Calculated properties

Task: estimate the HSE06 result for hexagonal CdTi4SiC2 in P-6m2.
Answer: near-Fermi-level density of states (DOS, window half-width ≈ 0.2 eV) 0.303 states/eV per atom

Q: What does OFR2 give for cubic Ta-Ag compound TaAg in Pm-3m (constrained to the TaRu lattice)?
A: The near-Fermi-level density of states (DOS, window half-width ≈ 0.2 eV) is 0.584 states/eV per atom and the ⟨vF⟩ is 3.569 10⁵ m/s.

Q: What does r2SCAN give for orthorhombic Ni2KSb2P2 in Immm (+3% shear, axes [010] and [001])?
A: The near-Fermi-level density of states (DOS, window half-width ≈ 0.2 eV) is 0.404 states/eV per atom, the strain energy is 1.330 meV/atom and the tangential stress is 0.583 GPa.

Task: estimate the HSE06 result for monoclinic InBa2AsP in P2_1/m (at a pressure of 0.5 GPa).
Answer: near-Fermi-level density of states (DOS, window half-width ≈ 0.2 eV) 0.314 states/eV per atom

Q: What does vdW-DF2 give for CaMg2Ir in Cmcm?
A: The near-Fermi-level density of states (DOS, window half-width ≈ 0.2 eV) is 0.419 states/eV per atom.

Q: What does mBEEF give for tetragonal ZrNbSi2Bi2 in P4mm (+1.2% [001] uniaxial strain) (remark: doubtful)?
A: The near-Fermi-level density of states (DOS, window half-width ≈ 0.2 eV) is 0.285 states/eV per atom.

Q: What does OFR2 give for tetragonal iridium silicide Ir3Si in I4/mcm ((110) in-plane biaxial strain of -3%) (remark: doubtful: the average over energy may be far from the value at the Fermi level itself, and can even change the other way)?
A: The near-Fermi-level density of states (DOS, window half-width ≈ 0.2 eV) is 0.620 states/eV per atom.

Task: estimate the r2SCAN result for Sr2TaZrO6 in R-3 (on the lattice of Ca2TaZrO6).
Answer: near-Fermi-level density of states (DOS, window half-width ≈ 0.2 eV) 0.201 states/eV per atom

Task: estimate the WC result for tetragonal barium titanium selenide (BaTiSe3) in P4mm.
Answer: near-Fermi-level density of states (DOS, window half-width ≈ 0.2 eV) 0.255 states/eV per atom

Task: estimate the OFR2 result for trigonal U2PN2 in P-3m1.
Answer: near-Fermi-level density of states (DOS, window half-width ≈ 0.2 eV) 1.054 states/eV per atom, spin polarization P close to the Fermi level 86.39 % and max. atomic spin moment ms 1.472 μB
Measurements on it find an ordered moment of 1.7 μB (for U, 4 K, neutron diffraction).

Task: estimate the r2SCAN+SOC result for rhombohedral Au-Cu compound Au3Cu2 in R-3m.
Answer: near-Fermi-level density of states (DOS, window half-width ≈ 0.2 eV) 0.291 states/eV per atom

Q: What does PBEsol give for niccolite (nickel arsenide) ((10-10) biaxial strain, ε∥ = +3%, ε⊥ = 0)?
A: The near-Fermi-level density of states (DOS, window half-width ≈ 0.2 eV) is 0.613 states/eV per atom, the ⟨vF⟩ is 5.266 10⁵ m/s, the strain energy is 23.04 meV/atom and the mean in-plane stress (negative in compression) is 8.445 GPa.

Task: estimate the PBEsol result for USiS in P4/nmm (+0.8% biaxial strain in the (001) plane).
Answer: near-Fermi-level density of states (DOS, window half-width ≈ 0.2 eV) 1.549 states/eV per atom, spin polarization P close to the Fermi level 66.70 %, max. atomic spin moment ms 1.404 μB, strain energy 2.645 meV/atom and mean in-plane stress (negative in compression) 2.726 GPa

Q: What does r2SCAN give for tetragonal Pd-Ag compound Pd3Ag2 in P4/mmm?
A: The near-Fermi-level density of states (DOS, window half-width ≈ 0.2 eV) is 0.745 states/eV per atom.

Task: estimate the PBEsol result for fcc niobium.
Answer: near-Fermi-level density of states (DOS, window half-width ≈ 0.2 eV) 1.473 states/eV per atom and ⟨vF⟩ 5.223 10⁵ m/s

Task: estimate the PBEsol result for trigonal titanium ruthenium nickel silicide TiRuNi2Si5 in P3m1.
Answer: near-Fermi-level density of states (DOS, window half-width ≈ 0.2 eV) 0.306 states/eV per atom

Task: estimate the AM05 result for tetragonal niobium vanadium carbide NbV5C4 in P4/m.
Answer: near-Fermi-level density of states (DOS, window half-width ≈ 0.2 eV) 0.540 states/eV per atom

Task: estimate the PBEsol result for tetragonal Ir-Ni-Cu compound Ir3NiCu2 in P4mm.
Answer: near-Fermi-level density of states (DOS, window half-width ≈ 0.2 eV) 0.973 states/eV per atom

Task: estimate the HSE06 result for hexagonal Sn3Se2Te4 in P-6m2 (constrained to the Mo3Se2Te4 lattice).
Answer: near-Fermi-level density of states (DOS, window half-width ≈ 0.2 eV) 0.509 states/eV per atom

Task: estimate the rev-vdW-DF2 result for orthorhombic iridium monoboride (IrB) in Cmcm.
Answer: near-Fermi-level density of states (DOS, window half-width ≈ 0.2 eV) 0.121 states/eV per atom

Task: estimate the HSE06+D3(BJ) result for Hf2NbS5Te in Cm (-1.5% uniaxial strain along [100]).
Answer: near-Fermi-level density of states (DOS, window half-width ≈ 0.2 eV) 0.269 states/eV per atom

Q: What does MS-PBEl give for trigonal carbon ditelluride (CTe2) in P-3m1?
A: The near-Fermi-level density of states (DOS, window half-width ≈ 0.2 eV) is 0.589 states/eV per atom and the ⟨vF⟩ is 7.145 10⁵ m/s.

Q: What does optB86b-vdW give for Pd2Pt4Ge3 in Amm2 (+1% uniaxial strain along [010])?
A: The near-Fermi-level density of states (DOS, window half-width ≈ 0.2 eV) is 0.236 states/eV per atom.

Task: estimate the LDA result for tetragonal Y-Sc-Sn compound YScSn6 in P4/mmm.
Answer: near-Fermi-level density of states (DOS, window half-width ≈ 0.2 eV) 0.592 states/eV per atom

Task: estimate the SCAN+rVV10 result for hexagonal tungsten(VI) oxide (WO3) in P6/mmm (constrained to the UO3 lattice).
Answer: near-Fermi-level density of states (DOS, window half-width ≈ 0.2 eV) 0.121 states/eV per atom

Q: What does r2SCAN give for Mg2La2Sb2P in I4/mmm?
A: The near-Fermi-level density of states (DOS, window half-width ≈ 0.2 eV) is 0.348 states/eV per atom, the Hill-averaged shear modulus GH is 36.60 GPa, the Young's modulus E in the Hill approximation is 90.29 GPa, the elastic constant C11 is 120.9 GPa, the elastic constant C12 is 36.01 GPa and the elastic constant C13 is 20.23 GPa.

Q: What does OFR2 give for orthorhombic Ta-Ti-W compound Ta3Ti2W3 in Immm (-1.6% [001] uniaxial strain)?
A: The near-Fermi-level density of states (DOS, window half-width ≈ 0.2 eV) is 1.082 states/eV per atom.

Task: estimate the PBEsol result for cubic barium hafnium niobium oxide Ba2HfNbO6 in Fm-3m.
Answer: near-Fermi-level density of states (DOS, window half-width ≈ 0.2 eV) 0.217 states/eV per atom

Task: estimate the r2SCAN result for orthorhombic Mn-Fe-Co-Ni compound MnFe3Co2Ni2 in Amm2 (at a pressure of 20 GPa).
Answer: near-Fermi-level density of states (DOS, window half-width ≈ 0.2 eV) 0.862 states/eV per atom, spin polarization P close to the Fermi level -44.45 % and max. atomic spin moment ms 2.973 μB

Q: What does HSE06 give for tetragonal copper indium antimonide CuInSb in I4mm (constrained to the AgInSb lattice)?
A: The near-Fermi-level density of states (DOS, window half-width ≈ 0.2 eV) is 0.379 states/eV per atom.

Task: estimate the WC result for monoclinic W-Mo compound WMo6 in C2/m.
Answer: near-Fermi-level density of states (DOS, window half-width ≈ 0.2 eV) 0.632 states/eV per atom

Q: What does r2SCAN+rVV10 give for cubic Mg-Ti-Fe compound MgTiFe4 in F-43m (-0.5% [111] uniaxial strain) (remark: doubtful)?
A: The near-Fermi-level density of states (DOS, window half-width ≈ 0.2 eV) is 0.988 states/eV per atom, the spin polarization P close to the Fermi level is -62.81 %, the max. atomic spin moment ms is 2.479 μB, the mL (most magnetic element) is 0.047 μB, the strain energy is 0.227 meV/atom and the axial stress under uniaxial loading (tensile positive) is -1.021 GPa.